Calculated properties

1. La<sub>2</sub>NF<sub>2</sub>Br (P-6m2): PET-MAD-S 1.6 (machine-learned potential) bulk elastic modulus 75 GPa
2. NaCrMn<sub>3</sub>O<sub>8</sub> (P-1): PET-OMat-S (machine-learned potential) bulk elastic modulus 53 GPa
3. Pb4C3Ge (P-4m2): PET-OMAD-S (machine-learned potential) bulk elastic modulus 69 GPa
4. MgScGaSnN<sub>4</sub> (Pm): r2SCAN bulk elastic modulus 147 GPa
5. α-SnO (P4/nmm): LDA bulk elastic modulus 48 GPa [lab value: bulk modulus 35 GPa (powder, energy-dispersive X-ray diffraction under pressure)]
6. L12 LuAl<sub>3</sub>, on the lattice of LuGa3: PBE bulk elastic modulus 76 GPa
7. LiAlTe2 (R-3m): optB88-vdW bulk elastic modulus 37 GPa
8. BaLa<sub>2</sub>Zr (P-6m2): PET-OMat-S (machine-learned potential) bulk elastic modulus 22 GPa
9. PtAu (R-3m): EAM (force field) bulk elastic modulus 175 GPa
10. Al<sub>4</sub>PAs<sub>3</sub> (Pm): GFN1-xTB (tight binding) bulk elastic modulus 68 GPa
11. γ-Ge3N4 (Fd-3m): PBEsol bulk elastic modulus 235 GPa [lab value: bulk modulus 322 GPa (laser ultrasonics)]
12. ZrS<sub>2</sub> (P-3m1): vdW-DF-C09 bulk elastic modulus 44 GPa [lab value: bulk modulus 32.7 GPa (powder, synchrotron XRD without pressure medium)]